Simulation summary

| Crystal | Symmetry | Case | Functional | Remark | V/N [Å3/atom] | measured |
|---|---|---|---|---|---|---|
| HgZnSeTe | Pmn21 | +0.5% uniaxial strain along [100] | PET-OMAD-S (machine-learned potential) | - | 28.0 | - |
| monoclinic C3H6NSb | C2/c | at p = 4 GPa | HSE06+D3(BJ) | - | 9.4 | C3H6NSb (C2/c) at ambient pressure: volume = 12.48 Å³/atom (173 K, diffraction) |
| tetragonal Ga3Ni4Ti | I4/mmm | - | DFT-PBEsol | - | 12.1 | - |
| orthorhombic Ag2GeS4Sr | Pmn21 | +1.5% isotropic strain within the (100) plane | DFT-HSE06 | - | 25.0 | - |
| orthorhombic ordered Mg0.2Cd0.4Hg0.4Te | Imm2 | - | DFT-HSE06 | - | 35.0 | - |
| hexagonal CHF3 | P63 | at p = 3 GPa | optPBE-vdW | - | 9.9 | - |
| monoclinic InLaRb2Te4 | P2/m | - | DFT-PBEsol | - | 37.6 | - |
| orthorhombic Br | Cmce | at p = 1 GPa | SevenNet-0+D3(BJ) (machine-learned potential) | doubtful: it relaxed to a cell whose proportions differ from the given one's by over 8% | 29.3 | Br (Cmce) at ambient pressure: volume = 32.57 Å³/atom (123 K, diffraction) |